Computed values

formula & space group & system & method & remark & theoretical energy band gap [eV] & measured \\
\hline
ordered Sn$_{0.5}$Ge$_{0.5}$Se & C2/m & +2% [0001] uniaxial strain, lateral dimensions fixed & PBEsol & - & 0.00 & - \\
Na$_{2}$SrBe$_{2}$F$_{8}$ & R$\bar{3}$m & - & PBE0 & - & 10.10 & - \\
LiNbIrIn & F$\bar{4}$3m & - & HSE12 & - & 1.35 & - \\
Pd$_{3}$Ag$_{2}$ & P4/mmm & ε$_{biax}$ = +2% in the (001) plane & HSEsol & - & 0.00 & - \\
Sc$_{2}$HfZr$_{3}$Zn$_{6}$ & I4mm & - & HSE06 & - & 0.00 & - \\
P$_{8}$Te$_{9}$ & R$\bar{3}$m & - & EV93 & - & 0.00 & - \\
Fe$_{5}$Al$_{3}$ & Im$\bar{3}$m & ε$_{biax}$ = -1% in the (001) plane & HSE06 & - & 0.00 & - \\
InTaO$_{4}$ & Cmcm & ε$_{biax}$ = -1.6% in the (001) plane & HSE06 & - & 4.64 & - \\
Hf$_{3}$V$_{2}$In$_{3}$ & Immm & - & PBEsol & - & 0.00 & - \\
V$_{6}$AlSn & Pm$\bar{3}$ & - & HSE06 & - & 0.00 & - \\
Ti$_{5}$Mo$_{3}$ & P4/mmm & uniaxial strain ε = -1.5% along [001] & PBEsol & - & 0.00 & unstrained Ti0.625Mo0.375 (alloy, bcc, Im-3m): band gap 0 eV (a metal, no gap) \\
Nb$_{2}$Re$_{2}$S$_{5}$Te$_{3}$ & P3m1 & - & OFR2 & - & 0.00 & - \\
Mg6Pd4ZnCdSi4 & Cm & - & SG4 & - & 0.00 & - \\
tetradymite-type Sb$_{2}$SeTe$_{2}$ & R$\bar{3}$m & sheared by +1.8% between the [1$\bar{1}$00] and [0001] axes & optB88-vdW & doubtful: the gap is so narrow that the bands may be crossed or inverted & 0.05 & unstrained Sb2SeTe2 (R-3m): band gap 0.34 eV (296 K, optical transmission) \\
TiCoAl & P$\bar{6}$2m & - & PBEsol & - & 0.00 & - \\
Ta$_{4}$W$_{5}$ & C2/m & with the lattice vectors of V$_{4}$W$_{5}$ & r2SCAN & - & 0.00 & - \\
In7GaSe4S4 & P3m1 & +0.75% uniaxial strain along [0001] & vdW-DF & - & 0.81 & - \\
Ga$_{4}$NP$_{2}$As & Pmm2 & with the lattice vectors of Al$_{4}$NP$_{2}$As & r2SCAN0 & - & 2.00 & - \\
Cs$_{4}$NiPtSe$_{4}$ & Cm & - & PBEsol & - & 0.54 & - \\
CuAlSe$_{2}$ & R3m & - & HSE06 & - & 0.22 & CuAlSe2 (I-42d): band gap 2.67 eV (295 K) \\
GaAl$_{4}$N$_{2}$As$_{3}$ & R3m & - & PBEsol & - & 0.00 & - \\
PdNi6Au2In3 & P3m1 & - & MS1 & - & 0.00 & - \\
PuCd$_{3}$ & Pm$\bar{3}$m & - & HSE06 & not the ground state & 0.00 & - \\
C$_{6}$H$_{6}$Se$_{6}$ & P2$_{1}$/c & - & rVV10 & - & 1.79 & - \\
Ba3O & Cmme & - & HSEsol+SOC & - & 0.00 & - \\
Ti2InGa & P4/mmm & - & HSE12s & - & 0.00 & - \\
Ti$_{4}$CoCu$_{8}$Al$_{3}$ & P4/mmm & - & PBEsol & - & 0.00 & - \\
HfZr$_{2}$TiN$_{4}$ & Fmmm & - & HSE06 & - & 0.00 & - \\
Be$_{3}$Hg$_{3}$SeTe$_{5}$ & P3m1 & uniaxial strain ε = -1% along [0001] & LDA & - & 0.00 & - \\
Ti$_{2}$Co & I4/mcm & - & SCAN & - & 0.00 & Ti2Co (Fd-3m): band gap 0 eV (a metal, no gap) \\
TaW$_{2}$S$_{6}$ & Cm & - & MS2 & - & 0.00 & - \\
Bi2YInO6 & Pc & +2.4% biaxial strain in the (001) plane & r2SCANh & - & 4.09 & - \\